Simulation summary

According to r²SCAN, Zn2Al3GaTe8 [No. 5] has a ⟨d_NN⟩ (Zn site, 4-fold coordination) of 2.665 Å.

According to PBEsol+DMFT, YTiH6 [Fm-3m] has a calculated energy band gap of 0.54 eV.

According to RPA@PBEsol, CoRu7 [No. 225] (remark: doubtful: it includes the strain energy of another functional's geometry) has a formation energy from the elements of 0.14 eV per atom.

At the HSE06 level, Cu2MnSiS3Se [No. 8] shows a calculated energy band gap of 2.34 eV.

According to GW (G0W0@HSE06), 1T-PtS2 has a calculated energy band gap of 1.52 eV. In experiments on it, the band gap is 0.95 eV (layer-type structure).

According to MACE-MPA-0 (machine-learned potential), PbHgTe2 [No. 12] (R-3m site ordering) has an E − E(C2/m ordering) of -1.980 meV per atom.

According to HSE06, SrMnSn [No. 129] (at 1 GPa) has a magnetic moment of 0.00 μ_B/atom.

At the LDA level, Co2FeSi [No. 225] shows an elastic tensor component C12 of 253.6 GPa, an elastic tensor component C44 of 144.2 GPa, a largest atomic spin magnetic moment of 2.520 μ_B, a Poisson's ratio (Hill) of 0.414, a longitudinal sound velocity v_l (polycrystalline) of 6.239 km/s and a transverse elastic wave velocity in the polycrystal of 2.386 km/s. In experiments on it, the ordered moment is 2.6 μB (L2_1 full Heusler, for Fe, 300 K, XMCD at L2).

At the r²SCAN level, Sc6Bi2SbTe3 [C2/m] (-4.5% biaxial strain in the (001) plane) shows a lattice constant a of 6.953 Å, a cell length b of 12.01 Å, a lattice constant c of 7.530 Å, a theoretical density of 6.618 g/cm3, a ⟨d_NN⟩ of 2.894 Å and a shortest center-to-vertex distance in the Bi coordination polyhedron of 2.924 Å.

According to r2SCAN+rVV10, NbWSe2Te2 [No. 156] ((0001)-plane biaxial strain: +1%) has a strain energy of 2.414 meV per atom and an average in-plane normal stress (+ tensile, − compressive) of 1.680 GPa.

According to HSE06+D3(BJ), C6H14O5 [No. 5] (at 4.5 GPa) has a CBM effective mass of 3.01 m₀.

According to r²SCAN, brookite TiO2 [Pbca] has a calculated energy band gap of 2.68 eV. In the lab, it shows a band gap of 3.2 eV (brookite).

According to PBEsol+DMFT, AuAgPd2In [No. 160] has a calculated energy band gap of 0.00 eV.

At the HSE06 level, FeTa2TeS5 [Cm] (remark: doubtful: it includes the strain energy of another functional's geometry) shows a formation energy from the elements of -0.82 eV per atom.

At the PBEsol level, AgSnSb [No. 216] shows a longitudinal sound velocity v_l (polycrystalline) of 3.347 km/s, a transverse elastic wave velocity in the polycrystal of 1.292 km/s and a Debye temperature from elastic constants of 148.3 K.

At the PBEsol level, CoAg [No. 129] shows a lowest ω_opt(Γ) (< 0 if imaginary) of 94.10 cm^-1.

According to HSE06, Ag4Co [Ibam] (-0.75% uniaxial strain along [100]) has a magnetic moment of 0.42 μ_B/atom.

At the HSE06 level, Pd2Si [P-62m] (-1.5% uniaxial strain along [11-20]) shows an average volume per atom of 14.0 Å3/atom. Experiment gives unstrained Pd2Si (P-62m) a volume of 13.94 Å³/atom (diffraction).

At the PET-OMAD-S (machine-learned potential) level, In2Ga2BSb5 [No. 160] shows a lowest ω_opt(Γ) (< 0 if imaginary) of 25.72 cm^-1.

At the r²SCAN level, Sc3IrRhPb [No. 99] shows a theoretical density of 9.092 g/cm3 and a ⟨d_NN⟩ of 2.841 Å.

At the HISS level, TaRuFeTl [No. 216] shows an average volume per atom of 15.2 Å3/atom.

According to PBEsol, Co2B [Pnma] has a formation energy from the elements of -0.26 eV per atom.

At the PET-MAD-S 1.6 (machine-learned potential) level, Cs4RbKSb2 [No. 187] shows an elastic tensor component C44 of 5.83 GPa, a Poisson's ratio (Hill) of 0.207, a longitudinal sound velocity v_l (polycrystalline) of 2.385 km/s, a transverse elastic wave velocity in the polycrystal of 1.450 km/s and a Debye temperature from elastic constants of 127.2 K.

According to LDA, Hf3Mn2Ag [No. 123] (at 5 GPa) has an average volume per atom of 15.6 Å3/atom.